Computed values

SrHf2O4F2 (space group #15); r²SCAN; atomic volume: 12.7 Å³ per atom
BaOsO3 (space group Pm-3m); r²SCAN; computed band-gap energy: 0.00 eV [experimental value: band gap = 0 eV (a metal, no gap)]
Na4LiAu3O4 (space group Cm); DD-r²SCANH with spin-orbit coupling; computed band-gap energy: 3.35 eV
KNiF4 (space group #63); r²SCAN+U; ρ_calc: 3.62 g/cc; formation energy with respect to competing phases: 85 meV atom⁻¹